r2SCAN+rVV10 predicts that osmium digermanide [C2/m] has an E_coh of 5.65 eV per atom. r2SCAN0 gives rocksalt lanthanum monosulfide [Fm-3m] a c33 of 206 GPa, a c44 of 25.3 GPa and a c66 of 25.3 GPa. r2SCAN+rVV10 with independent particles and HSE06's gap, at long wavelengths predicts that wurtzite cadmium sulphide (r2SCAN+rVV10 optimized structure) has a refractive index (RI) of 2.28 and a birefringence of 0.00684. As measured, it has a refractive index of 2.506 (wurtzite, at 589 nm, 293 K) and a size of the birefringence of 0.03 (single crystal). vdW-DF2 gives RhSi [P21/c] an a-axis lattice constant of 4.750 Å, a lattice parameter b of 4.633 Å, a lattice parameter c of 5.906 Å and an angle β between lattice vectors a and c of 113.38 deg. As measured, it has a = 4.588, b = 4.568, c = 5.535 Å (on the paper's own axes). HSE06 gives erbium aluminum garnet [Ia-3d] (remark: 4f levels left out) a calculated Eg of 6.46 eV. BLYP gives rocksalt europium monoxide a net magnetic moment μ of 3.48 Bohr magnetons per atom. Measurements on EuO (Fm-3m) find a saturation moment per atom of 3.4 μB (rock-salt). AM05 gives scheelite-type lithium gadolinium fluoride a bulk modulus of 76 GPa. In experiments on it, the bulk modulus is 76 GPa (Birch-Murnaghan fit). r2SCAN0 predicts that AuITe [P2_1/c] has a calculated direct band gap of 2.31 eV. Experimentally, AuITe (P21/c) has an optical gap of 0.9 eV (approximate value, spectral reflectance). B3LYP predicts that NaCl-type barium selenide has a c33 of 75.5 GPa, a c44 of 17.2 GPa and a c66 of 17.2 GPa. r2SCAN0 gives ilmenite FeTiO3 [R-3] (on the r2SCAN+U structure) a calculated direct band gap of 3.54 eV. r2SCAN0 predicts that SrCu2O2 [I41/amd] has a V/N of 14.5 Å³ per atom. PBE gives orthorhombic potassium cyanide [Pmmn] an a-axis lattice constant of 4.254 Å, a lattice parameter b of 6.235 Å and a lattice parameter c of 5.339 Å. Experimentally, KCN (Pmmn) has a = 4.2 Å (neutron diffraction, on the paper's own axes). PBE0 gives TiRh [P4/mmm] (remark: in its own antiferromagnetic order) a net magnetic moment μ of 0.00 Bohr magnetons per atom. HSE06 gives stibnite Sb2S3 [Pnma] a V/N of 26.4 Å³ per atom. Experimentally, it has a volume of 24.36 Å³/atom (diffraction). revPBE+D3 predicts that red bronze KMo3O9 [C2/m] has an a-axis lattice constant of 14.752 Å, a lattice parameter b of 7.679 Å, a lattice parameter c of 6.423 Å and an angle β between lattice vectors a and c of 92.92 deg. optB86b-vdW gives barium copper sulfur fluoride [P4/nmm] a V/N of 18.7 Å³ per atom.